Q: What does MACE-MPA-0+D3(BJ) (machine-learned potential) give for a neutral carbon self-interstitial (C_i) in rhombohedral ordered Sn0.2Si0.8C (R3m) (30-atom supercell, referenced to the pure elements)?
A: The formation energy is 3.3 eV.

Q: What does PBE give for the (111) face of fcc cobalt metal (8.1 Å thick layer)?
A: The density of states within about 0.2 eV of the Fermi level is 0.813 states/eV per atom, the spin polarisation near the Fermi level is -63.63 % and the largest spin moment on one atom is 1.722 μB.

Task: estimate the LDA result for the (010) face of orthorhombic titanium monosilicide (Cmmm) (10.3 Å thick layer).
Answer: density of states within about 0.2 eV of the Fermi level 0.732 states/eV per atom

Q: What does PBE give for a sulfur substitutional on phosphorus (S_P) (site 2 of 3) in monoclinic ordered NbAs0.25P0.75 (Cc) (1-in-12 replacement)?
A: The lattice constant a is 9.552 Å, the lattice constant b is 9.552 Å, the lattice constant c is 6.228 Å, the mean distance from the doped site to its 6 nearest neighbours is 2.564 Å and the change in volume per atom is -0.164 %.

Task: estimate the PBE result for the (100) face of tetragonal SnSi2Ge3 (I-4m2) (H-terminated 4.1 Å slab).
Answer: surface energy relative to the bulk and H2 molecules 0.263 J/m²

Q: What does PET-OMat-S (machine-learned potential) give for Hf2CN (P4/mmm)?
A: The volume is 12 Å³ per atom.

Task: estimate the r2SCAN+rVV10 result for orthorhombic Ti2CN (Pmmn).
Answer: density of states within about 0.4 eV of the Fermi level 0.281 states/eV per atom

Task: estimate the PBE result for a phosphorus substitutional on carbon (P_C) (site 2 of 2) in orthorhombic Ge5C3 (Pmm2) (16.7% P-doped).
Answer: density of states within about 0.4 eV of the Fermi level 0.169 states/eV per atom

Task: estimate the LDA result for a free-standing 2D crystal of hexagonal boron nitride (P-6m2) (2-layer stack).
Answer: theoretical band gap 4.3 eV
In the lab, BN (P-6m2) shows an optical gap of 5.83 eV (film, 1 layer, UV-vis absorption).

Q: What does r²SCAN give for the (100) face of orthorhombic nickel monosilicide (Pmmn) (8.9 Å thick layer) (remark: doubtful: it includes the strain energy of another functional's geometry)?
A: The surface energy is 1.6 J/m².

Q: What does PBE give for the (100) face of orthorhombic ordered Mg0.5Zn0.5O (Pmn21) (8.3 Å thick layer)?
A: The ionization potential is 5.7 eV.

Task: estimate the PBEsol result for hexagonal Ga3PAs2 (P63mc).
Answer: theoretical band gap 0.7 eV

Task: estimate the PBEsol result for a neutral silicon vacancy (V_Si) in monoclinic zinc metasilicate (C2/m) (30-atom supercell, referenced to the pure elements).
Answer: formation energy 12.2 eV

Task: estimate the r2SCAN+D3(BJ) result for a free-standing 2D crystal of orthorhombic arsenic (3-layer stack).
Answer: electron affinity 4.1 eV

Task: estimate the PBE result for monoclinic HfSnO4 (P21/c) (remark: doubtful: it includes the strain energy of another functional's geometry).
Answer: formation energy -2.6 eV per atom

Q: What does MS2 give for the (10-10) surface of MgAl (R-3m) (6.2 Å film)?
A: The work function is 3.9 eV.